When a slab model of the (010) surface of MoNb (~9 Å thick ({110} of the parent cubic lattice)) is calculated with DFT (PBE), the calculated band gap is 0.00 eV.
We ran DFT (r2SCAN) on an atomically thin sheet of BiSbSnTe4 [No. 12] (1 ML) and found that its calculated band gap is 0.88 eV.
We ran DFT (PBEsol) on Ca2HfO6Sn [No. 99] and found that its calculated band gap is 3.27 eV.
We ran SCAN on Ge2HfO8Sn [No. 2] and found that its calculated band gap is 2.83 eV.
We ran HSE06@PBE on LiInAg6O4 [R-3m] and found that its calculated band gap is 1.35 eV.
When a slab model of the (11-20) surface of AsSbSiZn (thickness t ≈ 8 Å (ordered-cell indices), P substitution at the outermost As sites) is calculated with PW91, the calculated band gap is 0.39 eV.
We ran DFT (PBE) on the (010) surface of Ta2W3 [Fmmm] (9.1 Å film) and found that its calculated band gap is 0.00 eV.
When Al2Cl4CrMnO4 [No. 42] is calculated with hybrid DFT (HSE06), the calculated band gap is 1.83 eV.
When the (001) surface of Hf2NbN3 [Immm] (19.0 Å film) is calculated with DFT (PBE), the calculated band gap is 0.00 eV.
We ran GW (G0W0@PBEsol) on AsClGa2 [No. 31] and found that its calculated band gap is 1.47 eV.
When AlAsIn3Sb3 [No. 160] is calculated with r²SCANh, the calculated band gap is 0.89 eV.
When Bi2O2Se [No. 139] is calculated with DFT (PBEsol), the calculated band gap is 0.43 eV.
We ran DFT (r2SCAN) on the A-type O3Sc2 (0001) surface (slab thickness = 11.1 Å) and found that its calculated band gap is 4.34 eV. Experiment gives bulk O3Sc2 (Ia-3) a band gap of 5.7 eV.
We ran DFT (PBE) on Sr2PbMgNb2O9 [P-3m1] and found that its calculated band gap is 2.93 eV.
When BaO6SrTiZr [No. 216] is calculated with DFT (PBE), the calculated band gap is 2.36 eV.
When F6InSc [No. 148] is calculated with DFT (r2SCAN), the calculated band gap is 6.91 eV.
When NbO [No. 221] is calculated with DFT-LDA, the calculated band gap is 0.00 eV. In experiments on it, the band gap is 0 eV (a metal, no gap).
When the AgCuTi2 (110) surface [No. 99] (slab thickness = 4.5 Å) is calculated with DFT (PBEsol), the calculated band gap is 0.00 eV.
We ran HSE06@PBE on Ba2Nb2O15Sr3Ta2 [No. 156] and found that its calculated band gap is 4.98 eV.
We ran HSE06@PBE on InGa3S6 [R3] and found that its calculated band gap is 1.03 eV.
When the anti-rutile NTi2 (001) surface (slab thickness = 4.6 Å) is calculated with RPBE, the calculated band gap is 0.00 eV.
When an atomically thin sheet of GaInSe2 [No. 160] (N = 2 layers) is calculated with PBE+D3(BJ), the calculated band gap is 1.02 eV.
We ran rev-vdW-DF2 on the C3ScZr2 (001) surface [No. 139] (slab thickness = 20.8 Å) and found that its calculated band gap is 0.00 eV.
When MgTe2Zn [No. 160] is calculated with PBE0@PBE, the calculated band gap is 2.88 eV.
When the (10-10) surface of MgCd2Se3 [P63mc] (3.8 Å film) is calculated with revPBE, the calculated band gap is 2.27 eV.
When an atomically thin sheet of MoSe4W [No. 59] (1 ML) is calculated with PBE0@PBE, the calculated band gap is 2.70 eV. Experimentally, Mo0.5W0.5Se2 (monolayer, P63/mmc) has an optical gap of 1.63 eV (monolayer, 12 K, photoluminescence).
We ran HSE06@PBE on HgPbS2 [No. 160] and found that its calculated band gap is 1.56 eV.
We ran HSE06@PBE on the Mg2S3Se3SnZn3 (10-10) surface [No. 157] (slab thickness = 6.0 Å) and found that its calculated band gap is 1.92 eV.
When the (11-20) surface of In5Sb4Bi [R3m] (4.6 Å film) is calculated with PBE+D3, the calculated band gap is 1.12 eV.
When the LaNiSi2 (001) surface [No. 63] (slab thickness = 8.2 Å) is calculated with DFT (PBE), the calculated band gap is 0.00 eV.
When MgSe2Zn [No. 160] is calculated with PBE+D3, the calculated band gap is 1.55 eV.
When GeRu2Si [No. 4] is calculated with DFT (PBE) (remark: doubtful: the gap is so narrow that the bands may be crossed or inverted), the calculated band gap is 0.13 eV. In experiments on RuSi0.5Ge0.5 (alloy, P213), the band gap is 0.2 eV (electrical transport).